ordered MgSe0.75Te0.25 in No. 8, under uniaxial strain of -0.5% in the [010] direction by DFT (PBEsol) -> volume per atom 28 Å3/atom
TaZrScO6 in No. 102, (001) biaxial strain, ε = -1.2% by MACE-MPA-0+D3(BJ) (machine-learned potential) -> volume per atom 12 Å3/atom
PtCuMo in No. 107 by PET-OMAD-S (machine-learned potential) -> volume per atom 14 Å3/atom
MnNb in No. 221 by DFT (LDA) -> volume per atom 14 Å3/atom
NaCl-type stannous selenide, under uniaxial strain of -1.5% in the [111] direction by hybrid DFT (HSE06) -> volume per atom 27 Å3/atom [lab value: unstrained SnSe (Fm-3m): volume 27.27 Å³/atom (diffraction)]
Zn2MgSrF8 in No. 65, (001) biaxial strain, ε = +0.8% by DFT (PBEsol) -> volume per atom 13 Å3/atom
HgZn2S2Se in Imm2 by SCAN+rVV10 -> volume per atom 22 Å3/atom
CoAuS2 in No. 166 by PET-OMat-S+D3(BJ) (machine-learned potential) -> volume per atom 16 Å3/atom
LiClF2 in P63/mmc by GAM -> volume per atom 14 Å3/atom
MgCd5S2Te4 in P3m1, at 6 GPa by TM -> volume per atom 28 Å3/atom
Ru4FeMnTi2 in No. 139 by hybrid DFT (HSE06) -> volume per atom 14 Å3/atom
PdCuZr4As6 in No. 121 by HISS -> volume per atom 18 Å3/atom
FeSr2O2Cl2 in No. 139 by r²SCAN+rVV10 -> volume per atom 18 Å3/atom
RhNaSSe in No. 160 by PET-MAD-S 1.6 (machine-learned potential) -> volume per atom 19 Å3/atom
Na2ZnSiSe4 in I-42m by N12 -> volume per atom 22 Å3/atom
CN in No. 58, (010) biaxial strain, ε = -1.5% by HISS -> volume per atom 6 Å3/atom
Ag2LaGeSi in No. 107, (001) biaxial strain, ε = -1.2% by DFT (PBEsol) -> volume per atom 19 Å3/atom
Y3LiAl3Ge2 in P-62m by HSE03 -> volume per atom 20 Å3/atom
TiRh2Sn in I4/mmm by MS1 -> volume per atom 15 Å3/atom
aurous bromide in No. 67 by DFT (LDA) -> volume per atom 26 Å3/atom [lab value: AuBr (I41/amd): volume 27.85 Å³/atom (diffraction)]
ScRhCuSi in F-43m by PET-OMAD-S (machine-learned potential) -> volume per atom 14 Å3/atom
ZrY2N3 in No. 164 by DFT (PBEsol) -> volume per atom 13 Å3/atom
CuV7 in No. 229 by MACE-MPA-0 (machine-learned potential) -> volume per atom 13 Å3/atom
AuCaSrSb in No. 216 by DFT (PBEsol) -> volume per atom 27 Å3/atom